Calculated properties

Compound  Space group  Case  lab value  Functional  Remark  Result
ScNbS4  P2/m  -  -  PBE+D3(BJ)  -  lattice constant a 5.543 Å; lattice constant b 3.485 Å; lattice constant c 6.134 Å; density 3.729 g/cm³; mean distance to the nearest neighbour 2.457 Å; β of the conventional cell 90.05 °
nickeline (nickel monoarsenide)  No. 194  -  a = 3.609, c = 5.019 Å (niccolite), density 7.8 g/cm³ (niccolite, specific gravity)  DFT (PBEsol)  -  lattice constant a 3.601 Å; lattice constant c 4.951 Å; density 7.983 g/cm³; mean distance to the nearest neighbour 2.419 Å; shortest distance between two atoms 2.419 Å
In3AlSb2As2  No. 5  silicon-on-antimony substitution (Si(Sb)), 12.5% Si  -  DFT (r2SCAN)  -  lattice constant a 13.81 Å; lattice constant b 6.202 Å; lattice constant c 6.187 Å; mean distance from the doped site to its 4 nearest neighbours 2.565 Å; change in volume per atom -1.534 %
TaNbC2  No. 174  nitrogen-on-carbon substitution (N(C)) (next to 3 Nb and 2 Ta), 16.7% N  -  DFT (r2SCAN)  doubtful: the cell's symmetry or starting geometry may have kept it from a lower structure  lattice constant a 5.330 Å; lattice constant c 5.944 Å; mean distance from the doped site to its 5 nearest neighbours 2.168 Å; change in volume per atom -0.853 %
TaWMoS6  -  selenium-on-sulfur substitution (Se(S)) (next to 1 Ta and 2 W) in a sheet, 1 in 30  -  DFT (r2SCAN)  -  lattice constant a 3.256 Å; lattice constant b 16.91 Å; height between the outermost atoms 3.274 Å; mean distance from the doped site to its 3 nearest neighbours 2.572 Å; change in area per atom 0.252 %
Cd2ZnS3  No. 156  aluminum-on-zinc substitution (Al(Zn)) (site 1 of 2), 1 in 6  -  DFT (PBE)  -  lattice constant a 4.086 Å; lattice constant c 20.17 Å; mean distance from the doped site to its 4 nearest neighbours 2.341 Å; change in volume per atom 0.904 %
scandium orthoaluminate (ScAlO3)  No. 161  -  ScAlO3 (perovskite, Pnma): density 4.28 g/cm³  DFT (PBE)  -  lattice constant a 5.111 Å; lattice constant c 13.32 Å; density 3.963 g/cm³; mean distance to the nearest neighbour 1.928 Å; shortest distance between two atoms 1.891 Å
NaNO2  Imm2  -  a = 3.642, b = 5.375, c = 5.653 Å (diffraction, on the paper's own axes), density 2.164 g/cm³  DFT (PBEsol)  -  lattice constant a 3.547 Å; lattice constant b 5.419 Å; lattice constant c 5.520 Å; density 2.160 g/cm³; mean distance to the nearest neighbour 1.566 Å; mean distance from Na to its 7 nearest neighbours 2.493 Å
MoSTe  No. 156  -  -  PBE+D3(BJ)  -  lattice constant a 3.314 Å; lattice constant c 25.64 Å; density 6.962 g/cm³; mean distance to the nearest neighbour 2.513 Å; mean spacing of the layers 6.410 Å
gallium mononitride (GaN)  -  cadmium-on-gallium substitution (Cd(Ga)), 1 in 18  -  DFT (PBEsol)  -  lattice constant a 3.200 Å; lattice constant c 5.233 Å; mean distance from the doped site to its 4 nearest neighbours 2.170 Å; change in volume per atom 1.966 %
Ga3PBi2  No. 44  -  -  DFT (PBEsol)  -  lattice constant a 4.241 Å; lattice constant b 12.77 Å; lattice constant c 6.039 Å; density 6.681 g/cm³; mean distance to the nearest neighbour 2.489 Å; shortest distance between two atoms 2.357 Å
Cd2SeTe  No. 115  antimony-on-tellurium substitution (Sb(Te)), 25% Sb  -  DFT (PBEsol)  -  lattice constant a 4.364 Å; lattice constant c 6.510 Å; mean distance from the doped site to its 4 nearest neighbours 2.749 Å; change in volume per atom -0.491 %
Ti4Si3Ge  Cmmm  Sc substituting for Ti (site 1 of 2), 12.5% Sc  -  DFT-LDA  -  lattice constant a 7.317 Å; lattice constant b 8.342 Å; lattice constant c 3.769 Å; mean distance from the doped site to its 12 nearest neighbours 2.778 Å; change in volume per atom 1.844 %
perovskite potassium trifluoronickelate  -  -  a = 4.012 Å (perovskite, cubic or pseudocubic cell), density 3.978 g/cm³ (perovskite, 298 K, X-ray density, X-ray powder diffraction)  DFT (r2SCAN)  -  lattice constant a 4.007 Å; density 3.995 g/cm³; mean distance to the nearest neighbour 2.169 Å; mean distance from Ni to its 6 nearest neighbours 2.003 Å
Sb4Se3Te3  -  freestanding sheet  -  DFT (PBE)  -  lattice constant a 4.187 Å; lattice constant b 7.257 Å; height between the outermost atoms 7.186 Å
zirconium(IV) silicate (ZrSiO4)  No. 5  -  -  DFT (r2SCAN)  -  lattice constant a 9.606 Å; lattice constant b 4.190 Å; lattice constant c 9.759 Å; β of the conventional cell 94.98 °
Be3ZnO4  -  (010) film, about 10 Å thick (on the ordered crystal's own axes)  -  DFT (PBE)  -  lattice constant a 2.800 Å; lattice constant b 7.273 Å; mean distance to the nearest neighbour 1.628 Å; height between the outermost atoms 9.063 Å
Pt2Si3  No. 194  -  Pt2Si3 (P63/mmc): a = 3.841, c = 11.924 Å (film, X-ray diffraction)  DFT (PBEsol)  -  lattice constant a 3.903 Å; lattice constant c 11.97 Å
Sc3AlN4  R-3m  S substituting for N (next to 6 Sc), 6.25% S  -  DFT (PBEsol)  -  lattice constant a 3.124 Å; lattice constant c 30.56 Å; mean distance from the doped site to its 6 nearest neighbours 2.369 Å; change in volume per atom 3.098 %
Ba2ZrTiO6  No. 225  bismuth-on-titanium substitution (Bi(Ti)), 1 in 4  -  DFT (PBEsol)  -  lattice constant a 8.274 Å; mean distance from the doped site to its 6 nearest neighbours 2.151 Å; change in volume per atom 4.012 %
palladium dibromide (PdBr2)  No. 166  -  PdBr2 (amorphous): density 5.173 g/cm³ (288 K)  rev-vdW-DF2  -  lattice constant a 3.806 Å; lattice constant c 17.03 Å; density 6.207 g/cm³; mean distance to the nearest neighbour 2.646 Å; mean spacing of the layers 5.676 Å
FePtGeSi  No. 4  -  -  DFT (PBE)  doubtful  lattice constant a 4.722 Å; lattice constant b 4.651 Å; lattice constant c 5.159 Å; density 10.31 g/cm³; mean distance to the nearest neighbour 2.331 Å; β of the conventional cell 91.23 °
SrAg2  No. 74  -  a = 4.817, b = 7.71, c = 8.263 Å (diffraction, on the paper's own axes)  DFT (PBEsol)  -  lattice constant a 4.748 Å; lattice constant b 7.564 Å; lattice constant c 8.190 Å
Pb3ZrTi2O9  No. 25  -  -  DFT (r2SCAN)  -  lattice constant a 3.978 Å; lattice constant b 11.83 Å; lattice constant c 4.323 Å